Simulation summary

Compound; Space group; Case; expt.; Functional; Theoretical energy band gap [eV]
MoCl3Br; Immm; -; -; PBEsol+DMFT; 0.0
TiCaO3; R-3; (10-11) facet, 17.4 Å slab; bulk TiCaO3 (Pnma): band gap 3.2 eV (powder, 295 K, UV-vis absorption); HSE06; 5.0
Y4RhNi; C2/c; (001) surface, 5.0 Å film; -; HSE06; 0.0
BiRu2Sc; Fm-3m; (110) facet, 6.8 Å slab; -; r2SCAN; 0.0